## BaSrCu$_2$S$_2$F$_2$ [P4mm], shear strain of +3.6% between the [110] and [001] directions
BEEF-vdW results
energy relative to the unstrained cell: 2.376 meV/atom
shear stress: 1.132 GPa

## Zr$_2$NbRuN$_4$ [Pmm2]
HSE06 results
formation energy: -1.02 eV per atom

## GaAl$_4$N$_5$ [I$\bar{4}$]
PBEsol+D3(BJ) results
mean electronic relative permittivity: 4.835
long-wavelength refractive index (mean over directions): 2.199
birefringence (extraordinary less ordinary index): 0.000

## MoNiSi$_2$ [Cm]
PBEsol results
bulk modulus: 206 GPa

## IrPdCuGa [F-43m], at 10 GPa
r2SCAN results
density of states within about 0.2 eV of the Fermi level: 0.321 states/eV per atom
mean Fermi velocity: 6.105 10⁵ m/s

## SrCaIr$_4$Ge$_4$ [Cmmm]
LDA results
density of states within about 0.2 eV of the Fermi level: 0.275 states/eV per atom

## Ir$_4$SO$_3$Cl$_4$ [P3m1]
r²SCAN+D3(BJ) results
hole mass (harmonic mean over directions): 1.788 m_e
highest zone-centre vibration of the computed cell: 515.3 cm⁻¹

## Ga5PAsSb3 [R3m]
HSE06 results
formation energy: -0.29 eV per atom

## YAgNiGe$_2$ [I$\bar{4}$m2]
LDA results
calculated band gap: 0.00 eV

## 15R-silicon carbide, P = 5 GPa
GFN1-xTB (tight binding) results
volume: 11.0 Å³ per atom
experimental value: SiC (P3m1) at ambient pressure: volume 10.33 Å³/atom (diffraction)

## Ti$_2$Se [P6$_3$/mmc], in the Hf$_2$Se lattice
PBEsol results
remark: doubtful
resistivity at 300 K: 120.8 μΩ cm

## K$_2$SrMgP$_2$ [P$\bar{4}$m2], in the K$_2$CaMgP$_2$ lattice
HSE06 results
mean distance to the nearest neighbour: 2.950 Å
mean distance from the Sr site to its 4 nearest neighbours: 2.821 Å

## SbGaN$_2$ [R3m]
r²SCAN-L results
remark: doubtful: it relaxed to a cell whose proportions differ from the given one's by over 8%
volume: 15.7 Å³ per atom

## IrCu2Zn [I4/mmm]
LAK results
calculated band gap: 0.00 eV

## RuPtO4 [Cmmm]
HSE06 results
remark: doubtful
volume: 10.6 Å³ per atom

## Ga$_8$As$_5$Sb$_3$ [R3m]
PBEsol results
remark: without LO-TO splitting
highest zone-center phonon frequency: 257 cm⁻¹